Calculated properties

[PBEsol] Pb1 Si1 Ti2 [Pmmm] (remark: doubtful: the cell's symmetry or starting geometry may have kept it from a lower structure): near-Fermi-level density of states (DOS, window half-width ≈ 0.4 eV) = 0.765 states/eV per atom
[PBEsol] ordered Hf₀.₅Zr₁.₅CN [Cmmm], superlattice period 1 + 1: near-Fermi-level density of states (DOS, window half-width ≈ 0.4 eV) = 0.249 states/eV per atom
[PBE] TaSb₂ (tantalum diantimonide) [C2/m]: near-Fermi-level density of states (DOS, window half-width ≈ 0.4 eV) = 0.201 states/eV per atom
[TPSS] ordered Hf₀.₅Zr₀.₅Co₂ [F4̄3m], superlattice period 1 + 1: near-Fermi-level density of states (DOS, window half-width ≈ 0.4 eV) = 1.265 states/eV per atom
[rev-vdW-DF2] Au1 Ge1 Lu1 [P6₃mc]: near-Fermi-level density of states (DOS, window half-width ≈ 0.4 eV) = 0.174 states/eV per atom
[PBE] C3 N3 Nb2 Ta4 [P6̄2m], superlattice period 2 + 2: near-Fermi-level density of states (DOS, window half-width ≈ 0.4 eV) = 0.482 states/eV per atom
[LDA] Cr (chromium metal) [Im3̄m]: near-Fermi-level density of states (DOS, window half-width ≈ 0.4 eV) = 0.737 states/eV per atom
[LDA (VWN)] C1 N3 Zr4 [C2/m]: near-Fermi-level density of states (DOS, window half-width ≈ 0.4 eV) = 0.297 states/eV per atom
[LDA] Al4 Cu2 Ni1 Rh1 [Pmm2]: near-Fermi-level density of states (DOS, window half-width ≈ 0.4 eV) = 0.316 states/eV per atom
[PBE] Ag2AuAs [Cmcm]: near-Fermi-level density of states (DOS, window half-width ≈ 0.4 eV) = 0.133 states/eV per atom
[PBEsol] Ba2TiRuO6 [P4/mmm]: near-Fermi-level density of states (DOS, window half-width ≈ 0.4 eV) = 0.380 states/eV per atom, spin polarization around the Fermi energy = 1.82 %, max. atomic spin moment m_s = 0.162 μ_B
[r2SCAN] In2Ga2Sb3P [Cmm2], 1 + 1 superlattice: near-Fermi-level density of states (DOS, window half-width ≈ 0.4 eV) = 0.028 states/eV per atom
[r2SCAN] Al2 Ga1 Ge1 Ni4 [P4/mmm], superlattice period 1 + 1: near-Fermi-level density of states (DOS, window half-width ≈ 0.4 eV) = 0.374 states/eV per atom
[LDA] W₂N (ditungsten nitride) [R3̄m]: near-Fermi-level density of states (DOS, window half-width ≈ 0.4 eV) = 0.539 states/eV per atom
[PBE] Co1 Fe1 Ni1 [I4mm]: near-Fermi-level density of states (DOS, window half-width ≈ 0.4 eV) = 1.024 states/eV per atom, spin polarization around the Fermi energy = -59.53 %, max. atomic spin moment m_s = 2.589 μ_B
[r2SCAN] CoNiCu [Imm2]: near-Fermi-level density of states (DOS, window half-width ≈ 0.4 eV) = 0.873 states/eV per atom, spin polarization around the Fermi energy = -67.88 %, max. atomic spin moment m_s = 1.953 μ_B
[PBE] ordered Zr₀.₅Ti₀.₅ [P3̄m1], superlattice period 2 + 2: near-Fermi-level density of states (DOS, window half-width ≈ 0.4 eV) = 1.183 states/eV per atom
[PBE] Hf5Nb [Cm]: near-Fermi-level density of states (DOS, window half-width ≈ 0.4 eV) = 1.131 states/eV per atom
[PBE] Al1 C1 Cr1 Mo1 [P6₃mc]: near-Fermi-level density of states (DOS, window half-width ≈ 0.4 eV) = 0.736 states/eV per atom
[vdW-DF-cx] B4 Co1 Fe1 Pt2 [Pm]: near-Fermi-level density of states (DOS, window half-width ≈ 0.4 eV) = 0.307 states/eV per atom
[PBEsol] Cu1 Ir1 Mo1 Ni1 [Pmmm]: near-Fermi-level density of states (DOS, window half-width ≈ 0.4 eV) = 1.063 states/eV per atom
[LDA] Cd1 Ni1 O2 [P3m1]: near-Fermi-level density of states (DOS, window half-width ≈ 0.4 eV) = 0.613 states/eV per atom, spin polarization around the Fermi energy = -60.95 %, max. atomic spin moment m_s = 1.325 μ_B
[revPBE] Al1 Nb1 Ru2 [P4/mmm] (remark: doubtful: the average over energy may be far from the value at the Fermi level itself, and can even change the other way): near-Fermi-level density of states (DOS, window half-width ≈ 0.4 eV) = 0.333 states/eV per atom
[LDA] hcp metallic lithium [P6₃/mmc]: near-Fermi-level density of states (DOS, window half-width ≈ 0.4 eV) = 0.475 states/eV per atom
[PBEsol] C1 N2 Nb1 Ta1 Ti1 [Pm], superlattice period 1 + 1: near-Fermi-level density of states (DOS, window half-width ≈ 0.4 eV) = 0.419 states/eV per atom
[PBEsol] A15 Nb₃In: near-Fermi-level density of states (DOS, window half-width ≈ 0.4 eV) = 1.309 states/eV per atom
[PBEsol] In1 Mn1 Ni2 [Fm3̄m]: near-Fermi-level density of states (DOS, window half-width ≈ 0.4 eV) = 0.675 states/eV per atom, spin polarization around the Fermi energy = -31.05 %, max. atomic spin moment m_s = 3.462 μ_B [experiment: ordered moment = 3.7 μB (for Mn, 15 K, XMCD)]
[PBEsol] HfZrV4 [Pmma], 2 + 2 superlattice (remark: doubtful: it relaxed to a cell whose proportions differ from the given one's by over 8%): near-Fermi-level density of states (DOS, window half-width ≈ 0.4 eV) = 1.833 states/eV per atom
[GFN1-xTB (tight binding)] Se4 Ti1 W1 [P6̄m2] (remark: doubtful: it relaxed to a cell whose proportions differ from the given one's by over 8%): near-Fermi-level density of states (DOS, window half-width ≈ 0.4 eV) = 0.605 states/eV per atom, highest Γ-point phonon frequency of the simulation cell = 295.9 cm^-1
[LDA (VWN)] Ge4 Ni1 Pd1 Pt2 [Pm], superlattice period 1 + 1: near-Fermi-level density of states (DOS, window half-width ≈ 0.4 eV) = 0.326 states/eV per atom
[LDA] NbMoSSe3 [Pmm2]: near-Fermi-level density of states (DOS, window half-width ≈ 0.4 eV) = 0.462 states/eV per atom
[PBEsol] Ag1 Pt1 [Pmmm], superlattice period 3 + 3: near-Fermi-level density of states (DOS, window half-width ≈ 0.4 eV) = 0.706 states/eV per atom, direction-averaged ω_p = 5.387 eV, directionally averaged resistivity–mean free path product = 9.265 10⁻¹⁶ Ω m²